Simulation summary

According to r2SCAN, CaNiO3 in R-3c has a volume of 10.0 Å³/atom.
According to r2SCAN, LaPaN₂Se in P4mm has a volume of 22.1 Å³/atom.
According to r2SCAN+rVV10, MgSnGeTe₃ in P3m1 has a volume of 28.2 Å³/atom.
At the r2SCAN level, K2P3 in Fmmm shows a volume of 28.8 Å³/atom.
Measurements on P2O5 (Fdd2) find a volume of 12.45 Å³/atom (diffraction). At the HSE06 level, o-P₂O₅ shows a volume of 13.2 Å³/atom.
At the PBEsol level, CaMgAg₂ in Fm3̄m shows a volume of 21.0 Å³/atom.
At the r2SCAN level, LaAl3 in Pm-3m shows a volume of 21.9 Å³/atom.
At the PBEsol level, TiAl₂B₄ in Immm shows a volume of 9.2 Å³/atom.
At the r2SCAN level, PtBe₂ in Fm3̄m shows a volume of 12.6 Å³/atom.
According to r2SCAN+rVV10, Rb3Mg2Cl7 in I4/mmm has a volume of 26.6 Å³/atom.
At the r2SCAN level, Li₆BaZn₂ in P3̄m1 shows a volume of 22.6 Å³/atom.
According to r2SCAN+D4, Bi₂Ti₂PoS₄ in P6̄m2 has a volume of 24.1 Å³/atom.
At the r2SCAN+rVV10 level, NaB₅C in Pnma shows a volume of 9.5 Å³/atom.
Experimentally, Pt3In (Pm-3m) has a volume of 15.86 Å³/atom (diffraction). According to r2SCAN, L12 Pt3In in Pm-3m has a volume of 16.2 Å³/atom.
According to r2SCAN, CeNi₄Si in Cmmm has a volume of 13.5 Å³/atom.
At the r2SCAN+rVV10 level, AuPH₂ in I4̄2d shows a volume of 19.4 Å³/atom.
According to PBE, Y₄SnCN₂ in P3m1 has a volume of 18.6 Å³/atom.
According to r2SCAN, LiTc₃Pt₂ in P6̄m2 has a volume of 14.2 Å³/atom.
At the r2SCAN level, Na₂HfF₆ in P3̄1m shows a volume of 13.7 Å³/atom.
At the r2SCAN level, CaHgPb₆ in Fm3̄m shows a volume of 29.7 Å³/atom.
At the r2SCAN level, Ir₂BeZn in Fm3̄m shows a volume of 12.3 Å³/atom.
According to r2SCAN+rVV10, Ca₂PbI₆ in P3̄1m has a volume of 41.5 Å³/atom.
According to r2SCAN, YAu₃F₆ in P3̄1m has a volume of 17.4 Å³/atom.
At the r2SCAN+rVV10 level, BiGeNbO₆ in P312 shows a volume of 12.6 Å³/atom.